DFT results

We ran MACE-MPA-0 (machine-learned potential) on Be4OsGe (space group F-43m, #216) (at the lattice parameters of Be4FeGe) and found that its aggregate compressional wave velocity VP is 7.679 km s⁻¹, its isotropic aggregate VS is 3.998 km s⁻¹ and its Debye temperature from elastic constants is 644.3 K.

We ran HSE06 on Ga2Al8P4Sb5As (space group C2) (+2% biaxial strain in the (001) plane) and found that its longest Ga bond length in the first coordination shell is 2.628 Å and its out-of-plane strain ε⊥ for the (001) orientation is -1.889 %.

When Cs2CeCl6 (space group P-3m1) is calculated with PET-OMat-S (machine-learned potential), the ΔEf is -2.3 eV per atom. In experiments on Cs2CeCl6 (phase not stated), the formation enthalpy is -1974.1 kJ/mol (298 K).

We ran GAM on Co2In3 (space group P-3m1) and found that its mean atomic volume is 19 Å³ per atom.

When alpha-CsPbBr3 is calculated with PBEsol, the mean atomic volume is 40 Å³ per atom. In experiments on it, the volume is 40.45 Å³/atom (diffraction).

We ran PBEsol on AlIn2Sb3 (space group Imm2, #44) (under uniaxial strain of +1% in the [100] direction) and found that its mean atomic volume is 26 Å³ per atom.

We ran GW (G0W0 from PBE) on TiS (space group P-6m2, #187) (pressure: 16 GPa) and found that its D(E) averaged from about 0.2 eV below to about 0.2 eV above EF is 0.121 states/eV per atom.

We ran PBEsol on BaIrPtSe6 (space group P312, #149) and found that its ΔEf is -0.4 eV per atom.

We ran PBEsol on Mg2SnSiN4 (space group I-4, #82) and found that its εs is 10.

When Ag2ZnGa2S5 (space group Cm, #8) is calculated with GW (G0W0 from r²SCAN), the calculated bandgap is 1.8 eV.

We ran r2SCAN on GaIn3AlN5 (space group R3m) (-2.25% uniaxial strain along [11-20]) and found that its E(ε) − E(0) is 4.270 meV per atom and its uniaxial stress (+ tensile, − compressive) is -4.504 GPa.

We ran LDA on C4Te6 (space group P2_1/c, #14) and found that its mean atomic volume is 25 Å³ per atom.

When Zn5HgSe3Te3 (space group P3m1, #156) (at the lattice parameters of Cd5HgSe3Te3) is calculated with HSE06, the calculated bandgap is 0.7 eV.

When VCoCd2 (space group P4/mmm, #123) is calculated with PBEsol, the D(E) averaged from about 0.4 eV below to about 0.4 eV above EF is 1.089 states/eV per atom, the spin polarisation near the Fermi level is -32.44 % and the maximum site-projected spin moment is 1.951 μ_B.

When CrInAl2 (space group I4/mmm) is calculated with PBEsol, the magnetic moment per atom is 0.0 μB/atom.

When Fe2PtMnNi4 (space group P4/mmm, #123) is calculated with LDA, the orbital part of the moment on the most strongly magnetic element is 0.016 μ_B, the Poisson's ratio (Voigt–Reuss–Hill average) is 0.285, the aggregate compressional wave velocity VP is 5.583 km s⁻¹, the isotropic aggregate VS is 3.063 km s⁻¹ and the Debye temperature from elastic constants is 457.6 K.

When Pt3In (space group I4/mmm, #139) (uniaxial ε_[110] = +2.4%, ε⊥ = 0) is calculated with r2SCAN, the D(E) averaged from about 0.2 eV below to about 0.2 eV above EF is 0.852 states/eV per atom, the ⟨vF⟩ is 3.502 10⁵ m/s, the E(ε) − E(0) is 7.727 meV per atom and the uniaxial stress (+ tensile, − compressive) is 5.982 GPa.

We ran MACE-MPA-0 (machine-learned potential) on Ta3PdPt2 (space group P4/mmm, #123) (remark: without LO-TO splitting) and found that its highest optical phonon frequency at Γ is 173 cm-1.

We ran PBEsol on CaCo3CuB (space group P6/mmm) (-0.75% biaxial strain in the (0001) plane) and found that its mean atomic volume is 12 Å³ per atom.

We ran MACE-MPA-0 (machine-learned potential) on CdMg2SSe2 (space group Imm2, #44) (remark: without LO-TO splitting) and found that its highest optical phonon frequency at Γ is 314 cm-1.

When MnRuBi3 (space group Cmmm, #65) is calculated with PBEsol, the calculated bandgap is 0.0 eV.

We ran BLYP on MgTaAg6 (space group P4/mmm, #123) and found that its D(E) averaged from about 0.2 eV below to about 0.2 eV above EF is 0.769 states/eV per atom.

We ran PBEsol on Mg4Co8Al3Si (space group Pm-3m, #221) and found that its ΔEf is -0.2 eV per atom.

We ran PBE0 on NaLiGeTeO6 (space group R3, #146) and found that its calculated Eg (direct) is 6.134 eV.

When Ti5FeZn4 (space group P4/mmm, #123) is calculated with r2SCAN (remark: doubtful), the calculated bandgap is 0.0 eV.

When ScNbNi4Al2 (space group P-6m2, #187) is calculated with TM, the ΔEf is -0.5 eV per atom.

We ran LDA on PbGa2Te4 (space group Cccm) (remark: doubtful: it includes the strain energy of another functional's geometry) and found that its ΔEf is -0.3 eV per atom.

We ran PBEsol on Be4Zn2Se5Te (space group P3m1) and found that its ΔEf is -0.6 eV per atom.

When AgGaGeSe4 (space group I-4, #82) is calculated with LDA, the calculated bandgap is 0.9 eV. When Ag0.5Ga0.5Ge0.5Se2 (alloy, I-42d) is measured, the band gap is 1.85 eV (optical absorption).

When LiGaTe2 (space group I4/mcm) is calculated with r2SCAN, the calculated bandgap is 0.3 eV. As measured, LiGaTe2 (chalcopyrite, I-42d) has a band gap of 2.41 eV (single crystal, 298 K).

When S (space group R-3m) is calculated with rSCAN, the D(E) averaged from about 0.2 eV below to about 0.2 eV above EF is 1.042 states/eV per atom and the ⟨vF⟩ is 3.569 10⁵ m/s.

When Co3IrNi2 (space group P2/m, #10) is calculated with PET-OMat-S (machine-learned potential) (remark: without LO-TO splitting), the highest optical phonon frequency at Γ is 272 cm-1.